DFT results

Ag7Tl (space group Fm-3m, No. 225) was studied in GGA-PBEsol, where its bulk modulus equals 108 GPa.

Within r2SCAN+SOC, Mo16AgAu (space group C2/m, No. 12) is found to have a density of states within about 0.4 eV of the Fermi level of 0.813 states/eV per atom.

Within PET-OMat-S (machine-learned potential), Hf4GaS8 (space group F-43m, No. 216) is found to have an energy of formation of -1.40 eV/atom.

Within r²SCAN, Ba3Ge4 (space group Immm) (at 4.5 GPa) is found to have a volume of 27.8 Å³/atom. As measured, Ba3Ge4 (Cmmm) at ambient pressure has a volume of 31.12 Å³/atom (diffraction).

r-BN (space group R3m, No. 160) (at 3 gigapascals) was studied in DFT-LDA (remark: doubtful), where its hole mass (harmonic mean over directions) equals 0.879 m_e.

TiHfSn2S8 (space group P2/m) was studied in rev-vdW-DF2, where its density of states within about 0.4 eV of the Fermi level equals 0.208 states/eV per atom.

Within HSE, brownmillerite Sr2In2O5 (space group Ima2, No. 46) is found to have a longest distance from In to its first shell of neighbours of 2.265 Å.

Nb3Ru5Ni4 (space group Pmmm, No. 47) (under biaxial strain of -1% in the (100) plane) was studied in HSE, where its theoretical band gap equals 0.00 eV.

Within GGA-PBEsol, CuMnO2 (space group P-1) (+2% biaxial strain in the (001) plane) (remark: doubtful) is found to have a hole mass (harmonic mean over directions) of 2.711 m_e.

CoNiCl6 (space group P-31m, No. 162) was studied in DFT-LDA, where its density of states within about 0.2 eV of the Fermi level equals 0.506 states/eV per atom, its spin polarisation near the Fermi level equals 92.14 % and its largest spin moment on one atom equals 0.736 μB.

Ni3Cu (space group I4/mmm, No. 139) was studied in GGA-PBEsol, where its energy of formation equals 0.03 eV/atom.

Ca2PtAu (space group Amm2, No. 38) (uniaxially strained by +2.4% along [100]) was studied in r2SCAN+SOC (remark: doubtful), where its energy relative to the unstrained cell equals 2.018 meV/atom.

Within DFT-LDA, Mn2C (space group Pnnm, No. 58) (uudd state) (remark: doubtful) is found to have an energy relative to the parallel start of -0.001 meV per Mn atom.

V2Mn3CoGe2 (space group R3m, No. 160) was studied in WC (remark: doubtful: the average over energy may be far from the value at the Fermi level itself, and can even change the other way), where its density of states within about 0.2 eV of the Fermi level equals 0.309 states/eV per atom.

Within GGA-PBEsol, MgZr3As (space group Pm-3m, No. 221) is found to have a density of states within about 0.2 eV of the Fermi level of 0.746 states/eV per atom, a shear modulus (Hill average) of 40.95 GPa, a Young's modulus (Hill average) of 107.0 GPa, an elastic constant C11 of 233.7 GPa, an elastic constant C12 of 21.47 GPa and an elastic constant C44 of 18.88 GPa.

YZnGa (space group Imm2, No. 44) was studied in PET-OMAD-S (machine-learned potential), where its shear modulus (Hill average) equals 56.11 GPa, its Young's modulus (Hill average) equals 134.7 GPa, its energy relative to the P63/mmc structure equals -5.71 meV/atom, its Poisson's ratio (Hill average) equals 0.200, its longitudinal speed of sound in a polycrystal equals 4.816 km/s and its transverse speed of sound in a polycrystal equals 2.948 km/s.

Within OFR2, Pd5SnTe2 (space group I4/mmm, No. 139) (under biaxial strain of +1% in the (001) plane) is found to have a density of states within about 0.2 eV of the Fermi level of 0.421 states/eV per atom.

Ba3HfMn2O9 (space group P-3m1, No. 164) was studied in TASK, where its largest spin moment on one atom equals 3.084 μB.

Within r²SCAN, MgZnAsH (space group R-3m, No. 166) is found to have a hole mass (harmonic mean over directions) of 0.853 m_e.

Within MACE-MPA-0 (machine-learned potential), CoNi2Si4 (space group R-3m) is found to have a lowest optical phonon at the zone centre (negative if imaginary) of 110.9 cm⁻¹.

Within BEEF-vdW, Fe5Hg (space group Cmmm, No. 65) is found to have a net moment of 2.07 μB/atom.

CaCdO2 (space group P4/mmm, No. 123) was studied in r²SCAN, where its theoretical band gap equals 0.94 eV. In the lab, Cd0.5Ca0.5O (alloy, Fm-3m) shows an optical gap of 2.83 eV.

Within PET-MAD-S 1.6 (machine-learned potential), BaPb3 (space group R-3m) (+2.25% uniaxial strain along [0001]) is found to have a volume of 34.7 Å³/atom.

FeIr2 (space group C2/m, No. 12) (parallel spin alignment) was studied in r²SCAN, where its largest spin moment on one atom equals 3.139 μB.

BaBiSe2F (space group P4/nmm, No. 129) (uniaxially strained by +1% along [110]) was studied in AM05, where its theoretical smallest direct gap equals 0.678 eV.

Hf2Co2Cu (space group P4/mbm) was studied in PET-OMat-S (machine-learned potential), where its shear modulus (Hill average) equals 43.64 GPa, its Young's modulus (Hill average) equals 119.2 GPa, its elastic constant C11 equals 188.3 GPa, its elastic constant C12 equals 117.5 GPa, its elastic constant C13 equals 135.2 GPa and its elastic constant C33 equals 181.2 GPa.

Within r²SCAN, CaCo3V4O12 (space group Im-3, No. 204) is found to have an energy of formation of -2.29 eV/atom.

C3H6N8 (space group P-1, No. 2) (under biaxial strain of -1% in the (001) plane) was studied in DFT-LDA, where its theoretical band gap equals 3.95 eV.

Within PBEsol+DMFT, Ti4TaC5 (space group I4/m, No. 87) (at the lattice parameters of Zr4TaC5) is found to have a largest lasting moment of a d shell in the paramagnet of 0.061 μB, a largest instantaneous moment of a d shell of 1.484 μB and a mass enhancement of the quasiparticles of 1.070.

W2Si (space group P-31m, No. 162) was studied in DFT-LDA, where its volume equals 17.1 Å³/atom.

GdYP2 (space group R-3m, No. 166) (under biaxial strain of -2.4% in the (0001) plane) was studied in PET-OMat-S (machine-learned potential), where its volume equals 22.6 Å³/atom.

Co6Sn5Al (space group Cmmm, No. 65) ((010) biaxial strain, ε∥ = +3.6%, ε⊥ = 0) was studied in r²SCAN, where its mean distance to the nearest neighbour equals 2.658 Å, its shortest distance from Co to its first shell of neighbours equals 2.635 Å and its longest distance from Co to its first shell of neighbours equals 3.318 Å.